Calculated properties

crystal  space group  functional  result  experiment
Al₈Fe₃  C2/c, monoclinic  r2SCAN+DMFT at 600 K with a fixed double counting, paramagnetic  paramagnet's gap by DMFT 0.0 eV; mass enhancement by DMFT 1.24; electronic heat capacity coefficient γ by DMFT, per formula unit 7.3 mJ/(mol K²); largest instantaneous local moment along one axis by DMFT 1.62 μB; paramagnet's largest lasting local moment along one axis by DMFT 0.15 μB  -
Sn₂Al₂O₅  P2₁, monoclinic  r2SCAN+rVV10  net magnetic moment 0.0 μB/atom  -
FeMnSe₂I  P1̄, triclinic  r2SCAN+rVV10  density 4.73 g/cm³; energy above competing phases 47 meV/atom; cohesive energy 3.63 eV/atom  -
copper(II) chloride (CuCl₂)  I4₁/a, tetragonal  r2SCAN+U  largest atomic moment 0.59 μB; magnetisation 0.18 T; lead of parallel spins over the best other order 3 meV per magnetic atom  CuCl2 (monoclinic layered, C2/m): ordered moment 0.5 μB (for Cu, 2 K, neutron powder diffraction)
Y4Fe6NiSi9  C2  r2SCAN meta-GGA  volume 15 Å³/atom  -
BiOF  P4122  DD-RSH-CAM with spin-orbit coupling  computed excess of the least direct gap over the band gap by DD-RSH-CAM 0.00 eV  -
lithium thiogallate (LiGaS₂)  Pca2₁, orthorhombic  r2SCANh  computed least direct gap 4.35 eV; computed band gap with spin-orbit coupling 4.33 eV; density 2.93 g/cm³; energy above competing phases -105 meV/atom  LiGaS2 (Pna21): band gap 4.15 eV, band gap 3.93 eV (300 K, optical absorption), density 2.94 g/cm³ (calculated X-ray density)
Ca3ScAlSb4  Pnma  r2SCAN meta-GGA  density 4.32 g/cm³; energy above competing phases 47 meV/atom; cohesive energy 3.67 eV/atom  -